Calculated properties

| Formula | Space group | System | experiment | Functional | Remark | Result |
|---|---|---|---|---|---|---|
| NaSrBO3 (sodium strontium orthoborate) | C2/m, no. 12 | - | - | SevenNet-l3i5 (machine-learned potential) | - | elastic Debye temperature 419.3 K |
| lutetium bismuth oxide (Lu2BiO2) | I4/mmm, no. 139 | (101) surface plane, 3.6 Å thin film | - | HSEsol | - | density of states within about 0.2 eV of the Fermi level 0.286 states/eV per atom |
| ZnInPO | Pmc21 | - | - | HSE06 | doubtful | computed band gap 0.43 eV |
| KTlCdSnTe4 | I222 | (010) surface, 16.8 Å film | - | r2SCAN+SOC | - | surface energy 0.17 J/m² |
| tetragonal rutile tin(IV) oxide | - | substitutional Mo impurity at the Sn site (Mo_Sn), 1 in every 8 substituted | undoped SnO2 (rutile, P42/mnm): band gap 3.7 eV | HSE06 | doubtful | computed widest gap near the Fermi level 1.012 eV |
| nickel bismuth sulfide (Ni2BiS) | Pmma, no. 51 | - | - | r2SCAN+rVV10 | - | density of states within about 0.2 eV of the Fermi level 0.552 states/eV per atom |
| chalcopyrite CuBS2 | - | - | band gap 3.61 eV (powder, UV-Vis diffuse reflectance) | HSE06 | - | computed widest gap near the Fermi level 2.751 eV; computed gap between filled and empty levels 2.751 eV |
| iridium indium oxide (IrIn8O8) | I4/mmm, no. 139 | - | - | LDA | - | density of states within about 0.4 eV of the Fermi level 0.341 states/eV per atom; largest spin moment on one atom 0.000 μB |